Computed values

Q: What does HSE06 give for Ca4SnSiO4 (Pmn21)?
A: The calculated E_gap is 1.87 eV.

Task: estimate the HSE06 result for Ca3TeSe2 (Pmmn).
Answer: calculated E_gap 2.30 eV

Q: What does HSE06 give for Cs2C2O4 (P21/c)?
A: The calculated E_gap is 5.89 eV.

Q: What does HSE06 give for PbICl (Pnma)?
A: The calculated E_gap is 3.54 eV.

Q: What does r2SCAN+U+rVV10 give for NaBi2FeO6 (R3)?
A: The calculated E_gap is 0.95 eV.

Task: estimate the HSEsol result for Ag16Mg7PdSi8Se32 (Cm).
Answer: calculated E_gap 0.91 eV

Q: What does HSE06 give for CaYAlGeO6 (Ibca)?
A: The calculated E_gap is 5.43 eV.

Q: What does HSE06+D3 give for Cd(OH)F (P-3m1)?
A: The calculated E_gap is 4.01 eV.

Q: What does HSE06 give for CaBiZnVO6 (Pnma)?
A: The calculated E_gap is 4.45 eV.

Task: estimate the HSE06 result for NaLi3GeO4 (I41/a).
Answer: calculated E_gap 5.64 eV

Q: What does HSE06 give for Ru3SeS5 (P21)?
A: The calculated E_gap is 1.56 eV.

Q: What does HSE06 give for Ge3B7As3N7 (P3)?
A: The calculated E_gap is 1.82 eV.

Q: What does PBEsol give for Y2ScSi2 (P4/mbm)?
A: The calculated E_gap is 0.00 eV.

Task: estimate the r2SCAN result for As2O5 (C2/c).
Answer: calculated E_gap 2.82 eV

Task: estimate the HSE06 result for InSeCl (P21/c).
Answer: calculated E_gap 2.90 eV

Task: estimate the r2SCAN result for PtTi9O20 (I-4).
Answer: calculated E_gap 2.03 eV

Task: estimate the HSE06 result for Li7Pt2Bi3 (P-3m1).
Answer: calculated E_gap 0.00 eV

Q: What does r2SCAN+rVV10 give for Cs4Pt3O3(TeO3)2 (P31m)?
A: The calculated E_gap is 1.36 eV.

Task: estimate the HSE06 result for HfZrN2IBr (P21/m).
Answer: calculated E_gap 2.77 eV

Task: estimate the r2SCAN+rVV10 result for ScGaS3 (Pnma).
Answer: calculated E_gap 2.29 eV

Task: estimate the r2SCAN result for Cu4ZnAl (Amm2).
Answer: calculated E_gap 0.00 eV

Q: What does HSE06 give for Gd2MoO6 (I41/acd)?
A: The calculated E_gap is 3.74 eV.
When Gd2MoO6 (C2/c) is measured, the band gap is 3.28 eV (powder, absorption edge from reflection spectrum).

Q: What does HSE06 give for KNaNb2O6 (Amm2)?
A: The calculated E_gap is 3.46 eV.

Task: estimate the HSE06 result for ZnSnP2 (Cm).
Answer: calculated E_gap 1.12 eV
Experimentally, ZnSnP2 (chalcopyrite, I-42d) has a band gap of 1.45 eV.